First-principles data

Crystal & Space group & System & Theory & Remark & Highest Γ-point phonon frequency [1/cm] & experimental value \\
\hline
B1 PbS & - & +3% strain along the [110] axis, no transverse cell relaxation & r2SCAN+rVV10 & without LO-TO splitting & 55 & unstrained PbS (Fm-3m): highest zone-centre phonon 65.04 cm⁻¹ (300 K, zone-centre TO phonon) \\
Pd3Ag & Pm-3m & - & MACE-MPA-0 (machine-learned potential) & without LO-TO splitting & 181 & - \\
indium gallium scandium nitride (InGaSc$_2$N$_4$) & R3m, #160 & on the lattice of InGaAl2N4 & DFT (r2SCAN) & without LO-TO splitting & 839 & - \\
Ba1 Si1 Sr1 & F$\bar{4}$3m, cubic & - & PET-OMAD-S (machine-learned potential) & without LO-TO splitting & 174 & - \\
Mg1 Pt1 Sc1 & Cmcm, orthorhombic & biaxially strained by -4.5% in the (001) plane, cell otherwise fixed & DFT (r2SCAN) & without LO-TO splitting & 409 & - \\
Cu1 Mg1 Rh1 Zr1 & F$\bar{4}$3m, cubic & - & DFT (LDA) & without LO-TO splitting & 288 & - \\
Hf1 S6 Se2 Sn3 & R$\bar{3}$m, rhombohedral & - & DFT (r2SCAN) & without LO-TO splitting & 332 & - \\
Mg1 O5 Zn4 & I$\bar{4}$m2, tetragonal & - & PET-MAD-S 1.6 (machine-learned potential) & without LO-TO splitting & 622 & - \\
Cd1 O4 Zn3 & R$\bar{3}$m, rhombohedral & - & PET-OMat-S (machine-learned potential) & without LO-TO splitting & 479 & - \\
Cu3 Nb1 Se3 Te1 & R3m, rhombohedral & - & DFT (r2SCAN) & without LO-TO splitting & 313 & - \\
Al6 As1 P5 & C222, orthorhombic & +0.8% axial strain in the [010] direction & DFT-PBEsol & without LO-TO splitting & 443 & - \\
Hf2CO & P4/mmm & - & DFT-PBEsol & without LO-TO splitting & 551 & - \\